hafnium(IV) nitride (Fd-3m, no. 227) by PBEsol => volume 13 A^3/atom [experiment: Hf3N4 (I-43d): volume = 10.75 Å³/atom (diffraction)]
ordered Ga<sub>0.2</sub>In<sub>0.8</sub>As (Cm, no. 8) by PBEsol => volume 27 A^3/atom